Computed values

formula & symmetry & system & experimental value & method & remark & result \\
\hline
cuprite Cu₂O & - & 4 GPa & Cu2O (Pn-3m) at ambient pressure: band gap = 2.0 eV (bulk) & r²SCAN & - & calculated smallest direct gap 0.865 eV \\
cubic RhIn₂ & Fm3̄m & - & - & PET-MAD-S 1.6 (machine-learned potential) & without LO-TO splitting & maximum zone-center phonon frequency (no LO-TO splitting) 160 cm-1 \\
monoclinic Cu₂Ag₃ & C2/m & - & - & r²SCAN & without LO-TO splitting & maximum zone-center phonon frequency (no LO-TO splitting) 185 cm-1 \\
WZrMo2S8 & P-6m2 & - & - & r²SCAN+D3(BJ) & - & ΔE_f -1.12 eV atom⁻¹ \\
orthorhombic Pt₂Ge₃SeTe₄ & Imm2 & - & - & r²SCAN & - & ΔE_f -0.05 eV atom⁻¹ \\
monoclinic PbCdSn₂Se₄ & C2/m & biaxial ε_∥ = +1.5%, (010) plane & - & HSE & - & longest center-to-vertex distance in the Pb coordination polyhedron 3.112 Å; perpendicular strain ε_⊥ along the (010) normal -1.108 % \\
monoclinic Cu₂CdSnSSe₃ & Cm & uniaxial strain ε = +3% along [010] & - & r²SCAN+rVV10 & - & ΔE vs. the undeformed cell 4.349 meV/atom; uniaxial stress (tension positive) 1.987 GPa \\
Mg2Rh & C2/c & - & - & DFT-LDA & - & volume per atom 15.8 Å3/atom \\
rhombohedral Sb2Te3 & R-3m & -1.6% uniaxial strain along [1-100] & - & r²SCAN+rVV10 & - & ΔE vs. the undeformed cell 1.554 meV/atom; uniaxial stress (tension positive) -0.918 GPa \\
trigonal In₂AlN₂P & P3m1 & - & - & PET-OMat-S (machine-learned potential) & - & elastic stiffness coefficient c44 29.96 GPa; Poisson's ratio (Hill) 0.328; empirically estimated Vickers hardness 5.743 GPa; longitudinal acoustic velocity (polycrystalline average) 5.424 km/s; polycrystalline transverse sound velocity 2.743 km/s; θ_D from elastic constants 354.1 K \\
triclinic CsGaTe₂ & P1̄ & - & - & HSE & doubtful: it includes the strain energy of another functional's geometry & relative energy E_rel (reference: C2/c structure) -0.190 meV/atom \\
tetragonal Zn₂SnSiN₄ & I4̄ & - & - & PET-MAD-S 1.6 (machine-learned potential) & - & elastic stiffness coefficient c44 135.7 GPa; Poisson's ratio (Hill) 0.273; longitudinal acoustic velocity (polycrystalline average) 7.061 km/s; polycrystalline transverse sound velocity 3.947 km/s; θ_D from elastic constants 575.1 K \\
monoclinic Mg₄PAsI₂ & P2/m & - & - & PET-MAD-S 1.6+D3(BJ) (machine-learned potential) & - & volume per atom 23.7 Å3/atom \\
rhombohedral Si₃Ge₃N₈ & R3̄m & - & - & HSE & - & calculated VBM–CBM gap 4.03 eV \\
tetragonal Au₃InSb₂ & I4/mmm & - & - & DFT-LDA & - & density of states within about 0.2 eV of the Fermi energy 0.422 states/eV per atom \\
15R-ZnS & R3m & -4.5% uniaxial strain along [1-100], other dimensions held & unstrained ZnS (phase not stated): band gap = 3.66 eV (300 K) & HSE & - & calculated VBM–CBM gap 3.46 eV \\
rhombohedral Sn₃SSe₅ & R3 & - & - & rVV10 & doubtful: the gap is so narrow that the bands may be inverted & directionally averaged hole effective mass (harmonic mean) 0.551 m_0 \\
tetragonal Cs₂HgGeSe₄ & I4̄2m & uniaxial [110] strain of -3.6%, laterally clamped & - & r²SCAN & - & static dielectric constant ε_0 9.4 \\
tetragonal BaSrCa₂Pt & P4/mmm & - & - & GGA-PBEsol & - & bulk modulus K 27 GPa \\
B2 PdCu & - & 8 GPa & PdCu (Pm-3m) at ambient pressure: volume = 13.34 Å³/atom (diffraction) & DFT-LDA & - & volume per atom 12.2 Å3/atom \\
tetragonal Sr₄PbO₅ & I4 & - & - & r²SCAN & doubtful & directionally averaged hole effective mass (harmonic mean) 0.853 m_0 \\
tetragonal AgCuCdGeSe₄ & I4̄ & - & - & PET-OMat-S (machine-learned potential) & - & bulk modulus K 51 GPa \\
tetragonal ZnAt₂ & I4̄2d & - & - & r²SCAN & - & mean electronic dielectric constant ε_∞ 4.828; mean long-wavelength refractive index 2.197; refractive index difference n_e − n_o 0.058 \\
trigonal Pd₂In₃ & P3̄m1 & - & - & MACE-MPA-0 (machine-learned potential) & without LO-TO splitting & maximum zone-center phonon frequency (no LO-TO splitting) 170 cm-1 \\
w-AlN & - & biaxial ε_∥ = -1.6%, (112̄0) plane & unstrained AlN (P63mc): volume = 10.43 Å³/atom (diffraction) & MEAM (force field) & - & volume per atom 10.4 Å3/atom \\
tetragonal ScGaAl₂N₄ & P4̄2m & - & - & GGA-PBEsol & - & calculated smallest direct gap 3.345 eV \\
2H-NbS₂ & - & uniaxial strain ε = +1% along [112̄0] & - & PBEsol+DMFT & - & maximum PM-phase persistent d-shell moment 0.248 μB; largest instantaneous d-electron local moment 1.690 μB; mass enhancement factor 1.174 \\
SnZrCl6 & R-3 & +1.6% uniaxial strain along [0001], other dimensions held & - & SOGGA & - & calculated smallest direct gap 2.223 eV \\
tetragonal AgCuCdSiSe₄ & I4̄ & uniaxial [110] strain of +3.6%, laterally clamped & - & r²SCAN+D3(BJ) & - & ΔE vs. the undeformed cell 8.982 meV/atom; uniaxial stress (tension positive) 3.325 GPa \\
rhombohedral MgCN₂ & R3̄m & - & - & r²SCAN & - & volume per atom 10.8 Å3/atom \\
delafossite AgAlO₂ & R3̄m & uniaxial strain ε = -0.75% along [11̄00] & unstrained AgAlO2 (R-3m): optical gap = 3.6 eV (powder, diffuse reflectance) & HSE & - & calculated VBM–CBM gap 2.75 eV \\
orthorhombic In₆P₅Sb & C222 & - & - & r²SCAN & - & frequency of the lowest Γ-point optical mode (negative values denote imaginary frequencies) 53.75 cm-1; average lattice thermal conductivity at room temperature 19.95 W/m-K; orientation-averaged phonon thermal conductivity at room temperature for isotopically pure material 20.07 W/m-K \\